DFT results

We ran the study of doping limits (r²SCAN, against HSE06's band edges) on Mg2HgSe3 (Cmc21) and found that its p-type doping limit relative to the valence band maximum is 0.37 eV, its CBM energy minus n-type Fermi-level pinning energy is -0.06 eV and its min(n-type doping limit below CBM, p-type doping limit above VBM) is -0.06 eV.
We ran the study of doping limits (r²SCAN, against HSE06's band edges) on ZnBe2Se3 (zinc beryllium selenide) (Cc) and found that its CBM energy minus n-type Fermi-level pinning energy is 0.76 eV, its p-type doping limit relative to the valence band maximum is -0.58 eV and its larger of the doping-limit offsets E_C − E_lim(n) and E_lim(p) − E_V is 0.76 eV.
We ran DFT (r2SCAN) on Ca7Ru16SiO48 (Cm) and found that its net magnetization is 0.00 μB/atom.
When TbTaO4 (C2/c) is calculated with DD-r²SCANH (remark: 4f levels left out), the calculated electronic band gap is 6.68 eV. Measurements on it find a band gap of 4.0 eV (optical transmittance).
We ran r²SCAN+rVV10 on YMnSi (yttrium manganese silicide) (P4/nmm) (spin-restricted) and found that its cell volume per atom is 17.7 Å³ per atom.
We ran the study of adsorption in HSE06+D4 (starting from r²SCAN+rVV10's structures) on a (001) slab of Sr3AlSb3 (strontium aluminum antimonide) (Cmce) and found that its adsorption energy of hydrogen from HSE06 with the D4 dispersion correction is 1.00 eV.
When a neutral missing Te atom in CuCd2GaTe4 (copper cadmium gallium telluride) (I-4) is calculated with r²SCANh, the total magnetic moment difference (cell with one vacancy minus perfect cell) is 0.00 Bohr magnetons.
When tetradymite (Bi2Te2S) (R-3m) is calculated with hybrid DFT (HSE06), the calculated smallest direct gap is 0.60 eV. Experiment gives it a band gap of 0.22 eV (polycrystal, from the Seebeck coefficient against temperature).
We ran r²SCAN+rVV10 on half-Heusler ZrNiPb and found that its ΔE_f is -0.51 eV atom⁻¹.
When MgB4 (Pnma) is calculated with hybrid DFT (HSE06), the net magnetization is 0.00 μB/atom.
We ran DFT (r2SCAN) on tungstic oxide (P21/c) and found that its calculated density is 7.25 g/cc, its energy above the convex hull of competing phases is -49 meV/atom and its cohesive energy E_c is 6.44 eV atom⁻¹. Experimentally, WO3 (triclinic, P-1) has a density of 7.16 g/cm³ and a cohesive energy of 6.3084 eV per atom (0 K).
When Bi8Ge7NbTe20 (Cm) is calculated with r²SCAN+rVV10, the cell volume per atom is 31.2 Å³ per atom.
We ran DFT (r2SCAN) on the (010) surface of FeCo2Sn3 (Pmma) and found that its r2SCAN energy change on adsorption of H2O without dissociation is -0.31 eV.
We ran DFT (r2SCAN) on Nb2Co3Si Laves phase and found that its shear modulus μ is 121 GPa and its elastic modulus is 305 GPa.
We ran r²SCAN+rVV10 on CuCd4Se5 (I-4m2) (remark: the magnetic order is undecided) and found that its net magnetization is 0.00 μB/atom.
When Tl on Mg's site in MgS (F-43m) is calculated with the study of a defect (r²SCAN, against HSE06's band edges), the defect formation energy E_f (E_F at midgap, most favorable chemical potentials) is 0.63 eV.
We ran r²SCAN with independent particles and HSE06's gap, where absorption reaches 1 per μm on Ca2MoO5 (calcium molybdenum oxide) (C2) (gap: HSE06, wavelength: 589, thickness: 500) (remark: by direct transitions alone, 0.13 eV above the indirect gap) and found that its absorption onset (α = 1 μm⁻¹) is 4.54 eV.
When SmPO4 (P6422) is calculated with DFT-PBEsol, the energy to promote an f electron to empty band states (Hubbard-I limit) is 8.0 eV.
We ran r²SCAN+rVV10 on Rb7NbAs4 (rubidium niobium arsenide) (Pmn21) and found that its net magnetization is 0.00 μB/atom.
When ReP3 (rhenium phosphide) (Pnma) is calculated with the study of doping limits (r²SCAN, against HSE06's band edges), the CBM energy minus n-type Fermi-level pinning energy is -0.41 eV and the p-type doping limit relative to the valence band maximum is -1.20 eV.
When LaNiAg (Pnma) is calculated with DFT (r2SCAN), the cell volume per atom is 20.7 Å³ per atom.
When Ni5GaAs2 (nickel gallium arsenide) (Immm) is calculated with DFT (r2SCAN), the cell volume per atom is 12.6 Å³ per atom.
We ran DFT (r2SCAN) on a (010) slab of BaGa2O3S (Imm2) and found that its surface energy γ is 0.73 J m-2.
When a (110) slab of intermetallic La2Pd3Cd (Pnma) is calculated with DFT (r2SCAN), the surface energy γ is 1.07 J m-2.
We ran HSEsol on Ba15CrSn8Te24 (barium chromium tin telluride) (P1) (remark: the magnetic order is undecided) and found that its net magnetization is 0.08 μB/atom.
When a (11-20) slab of ZnGaAsS (R3m) is calculated with band alignment in G0W0 (on r²SCAN's bands), the G0W0 ionization potential is 6.06 eV, the electron affinity from one-shot GW is 3.99 eV, the G₀W₀ band-edge margin for HER at pH 7 is 0.03 eV, the G0W0 driving force for oxygen evolution at pH 7 is 0.80 eV and the lesser of the water reduction and oxidation margins at pH 7 from G_0W_0 band edges of the most stable face is 0.03 eV.
When intermetallic Ba3HgIn (Cmcm) is calculated with r²SCAN+rVV10, the shear modulus μ is 11 GPa and the elastic modulus is 27 GPa.
We ran DFT (r2SCAN) on Lu3AlO6 (R-3) and found that its cell volume per atom is 12.4 Å³ per atom.
When a (21-31) slab of NaSr17Cu18P18 (sodium strontium copper phosphide) (P-3m1) is calculated with DFT (r2SCAN), the surface energy γ is 1.04 J m-2.
When intermetallic LuAuAl (P-62m) is calculated with DFT-PBEsol, the calculated density is 11.35 g/cc, the energy above the convex hull of competing phases is -79 meV/atom and the density of states at the Fermi level is 0.52 per eV per atom.
We ran RPA, on RPBE's structures on a (112) slab of NdGaSi (neodymium gallium silicide) (I41md) (sites: 1) and found that its adsorption energy ΔE_ads of H at the random-phase approximation (RPA) level is -0.19 eV.
When Sc3HfSi8 (scandium hafnium silicide) (Pmm2) is calculated with DFT (r2SCAN), the degree of elongation of the equilibrium particle shape is 1.09, the flatness of the equilibrium crystal shape is 1.014, the area fraction of the dominant facet family in the Wulff shape is 27 %, the mean surface energy of the equilibrium morphology is 1.44 J m-2, the formation energy E_f of 5 nm NPs is -0.340 eV atom⁻¹ and the equilibrium crystal shape (ECS) sphericity Ψ is 0.95.